Simulation summary

DFT-LDA gives tetragonal ordered Al₀.₅In₀.₅P [P-4m2, no. 115] a polycrystalline shear modulus in the Voigt-Reuss-Hill approximation of 39.49 GPa, a Hill-averaged Young's modulus of 101.8 GPa, an E_mix (ref. AlP and InP, both F-43m) of 9.368 meV/atom, a VRH Poisson's ratio of 0.288, a longitudinal sound velocity vl (polycrystalline) of 5.920 km s⁻¹ and an isotropic aggregate VS of 3.228 km s⁻¹.
PET-OMat-S (machine-learned potential) predicts that Mg2Si [Fm-3m] has a polycrystalline shear modulus in the Voigt-Reuss-Hill approximation of 45.83 GPa, a Hill-averaged Young's modulus of 110.0 GPa, an elastic tensor component C11 of 126.9 GPa, an elastic tensor component C12 of 28.28 GPa, an elastic tensor component C44 of 43.64 GPa and a VRH Poisson's ratio of 0.200. When it is measured, the shear modulus is 47.6 GPa (single crystal, isotropic average of measured single-crystal elastic constants), the Young's modulus is 120 GPa (antifluorite), the C11 is 121 GPa (single crystal, 298 K, adiabatic), the C12 is 22 GPa, the C44 is 46 GPa and the Poisson's ratio is 0.18.
MACE-MPA-0 (machine-learned potential) predicts that FeCo3 [C2/c] has a polycrystalline shear modulus in the Voigt-Reuss-Hill approximation of 55.40 GPa and a Hill-averaged Young's modulus of 149.0 GPa.
MACE-MPA-0 (machine-learned potential) predicts that Pd12InPb3 [Im-3m] has a polycrystalline shear modulus in the Voigt-Reuss-Hill approximation of 46.68 GPa, a Hill-averaged Young's modulus of 125.4 GPa, a frequency of the highest optical mode at Γ in the computed cell of 167.2 cm⁻¹, an E_mix (ref. Pd₃In and Pd₃Pb, both Pm-3m) of -5.619 meV/atom, a VRH Poisson's ratio of 0.343 and a longitudinal sound velocity vl (polycrystalline) of 4.025 km s⁻¹.
MACE-MPA-0 (machine-learned potential) predicts that rock-salt ZrN [Fm-3m] has a polycrystalline shear modulus in the Voigt-Reuss-Hill approximation of 127.1 GPa, a Hill-averaged Young's modulus of 326.0 GPa, an elastic tensor component C11 of 482.7 GPa, an elastic tensor component C12 of 133.6 GPa, an elastic tensor component C44 of 102.6 GPa and a VRH Poisson's ratio of 0.283. Experimentally, it has a shear modulus of 160 GPa, a Young's modulus of 510 GPa (fcc), a C11 of 471 GPa (295 K, neutron scattering), a C12 of 88 GPa (295 K, neutron scattering), a C44 of 138 GPa (295 K, neutron scattering) and a Poisson's ratio of 0.25.
DFT (PBE) predicts that InGa2AlSbAs3 [Cm] has a polycrystalline shear modulus in the Voigt-Reuss-Hill approximation of 32.42 GPa, a Hill-averaged Young's modulus of 80.72 GPa, a frequency of the highest optical mode at Γ in the computed cell of 332.2 cm⁻¹, an E_mix (ref. InGa₂AlSb₄ and InGa₂AlAs₄, both Cm) of 5.735 meV/atom, a VRH Poisson's ratio of 0.245 and an empirical Vickers hardness estimate of 4.895 GPa.
PET-MAD-S 1.6 (machine-learned potential) predicts that Li2AsPSe4 [P1] has a polycrystalline shear modulus in the Voigt-Reuss-Hill approximation of 14.76 GPa, a Hill-averaged Young's modulus of 35.76 GPa, a frequency of the highest optical mode at Γ in the computed cell of 384.8 cm⁻¹, an E_mix (ref. LiAsSe₂ and LiPSe₂, both Cc) of 1.263 meV/atom, a VRH Poisson's ratio of 0.211 and a longitudinal sound velocity vl (polycrystalline) of 3.157 km s⁻¹.
MACE-MPA-0 (machine-learned potential) predicts that rhombohedral Ni1 Se2 Zn1 [R-3m, no. 166] has a polycrystalline shear modulus in the Voigt-Reuss-Hill approximation of 31.99 GPa, a Hill-averaged Young's modulus of 85.21 GPa, an elastic tensor component C11 of 130.6 GPa, an elastic tensor component C12 of 59.48 GPa, an elastic tensor component C13 of 64.74 GPa and an elastic tensor component C33 of 121.5 GPa.
PBE+D3(BJ) gives K4AgAuP2 [C2/m] a polycrystalline shear modulus in the Voigt-Reuss-Hill approximation of 15.04 GPa, a Hill-averaged Young's modulus of 38.86 GPa, a frequency of the highest optical mode at Γ in the computed cell of 307.8 cm⁻¹, a VRH Poisson's ratio of 0.292, a longitudinal sound velocity vl (polycrystalline) of 3.548 km s⁻¹ and an isotropic aggregate VS of 1.923 km s⁻¹.
SevenNet-l3i5 (machine-learned potential) gives monoclinic ordered SiTe₀.₅S₁.₅ [C2, no. 5] a polycrystalline shear modulus in the Voigt-Reuss-Hill approximation of 14.60 GPa, a Hill-averaged Young's modulus of 35.86 GPa, a frequency of the highest optical mode at Γ in the computed cell of 477.9 cm⁻¹, an E_mix (ref. SiS₂ and SiTe₂, both I-42d) of 25.82 meV/atom, a VRH Poisson's ratio of 0.228 and a longitudinal sound velocity vl (polycrystalline) of 3.753 km s⁻¹.
PET-MAD-S 1.6 (machine-learned potential) predicts that orthorhombic ordered Ta₀.₄Nb₀.₆N [Amm2, no. 38] has a polycrystalline shear modulus in the Voigt-Reuss-Hill approximation of 211.0 GPa and a Hill-averaged Young's modulus of 501.5 GPa.
PET-OMat-S (machine-learned potential) predicts that AgTiGe [P-62m] has a polycrystalline shear modulus in the Voigt-Reuss-Hill approximation of 41.22 GPa, a Hill-averaged Young's modulus of 109.9 GPa, an elastic tensor component C11 of 158.5 GPa, an elastic tensor component C12 of 83.38 GPa, an elastic tensor component C13 of 95.37 GPa and an elastic tensor component C33 of 129.0 GPa.
PET-OMAD-S (machine-learned potential) gives cubic barium [Im-3m, no. 229] a polycrystalline shear modulus in the Voigt-Reuss-Hill approximation of 5.35 GPa, a Hill-averaged Young's modulus of 12.84 GPa, an elastic tensor component C11 of 13.37 GPa, an elastic tensor component C12 of 3.99 GPa, an elastic tensor component C44 of 5.85 GPa and a VRH Poisson's ratio of 0.199. In experiments on it, the shear modulus is 4.91 GPa, the Young's modulus is 12.7 GPa (bcc), the C11 is 12.6 GPa (single crystal), the C12 is 8 GPa (single crystal), the C44 is 9.5 GPa (300 K, inelastic neutron scattering) and the Poisson's ratio is 0.28 (bcc).
PET-OMat-S (machine-learned potential) gives ZrTi2N3 [Immm] a polycrystalline shear modulus in the Voigt-Reuss-Hill approximation of 135.9 GPa, a Hill-averaged Young's modulus of 344.7 GPa, a VRH Poisson's ratio of 0.268, a longitudinal sound velocity vl (polycrystalline) of 8.448 km s⁻¹, an isotropic aggregate VS of 4.757 km s⁻¹ and a θD from elastic constants of 718.4 K.
PET-MAD-S 1.6 (machine-learned potential) predicts that monoclinic Au1 Bi2 Pd1 Sn6 [P2, no. 3] has a polycrystalline shear modulus in the Voigt-Reuss-Hill approximation of 15.46 GPa, a Hill-averaged Young's modulus of 42.33 GPa, a VRH Poisson's ratio of 0.369, a longitudinal sound velocity vl (polycrystalline) of 2.859 km s⁻¹, an isotropic aggregate VS of 1.302 km s⁻¹ and a θD from elastic constants of 147.3 K.
WC predicts that HgIn2Te4 [I-42m] has a polycrystalline shear modulus in the Voigt-Reuss-Hill approximation of 15.40 GPa, a Hill-averaged Young's modulus of 39.95 GPa, an elastic tensor component C11 of 45.05 GPa, an elastic tensor component C12 of 28.01 GPa, an elastic tensor component C13 of 25.46 GPa and an elastic tensor component C33 of 46.97 GPa. Experiment gives it a C11 of 43.1 GPa (defect stannite, single crystal, 77 K or room temperature, ultrasonic pulse superposition), a C12 of 25.4 GPa (defect stannite, single crystal, 77 K or room temperature, ultrasonic pulse superposition), a C13 of 21.8 GPa (defect stannite, single crystal, ultrasonic pulse superposition) and a C33 of 44.7 GPa (defect stannite, single crystal, 77 K or room temperature, ultrasonic pulse superposition).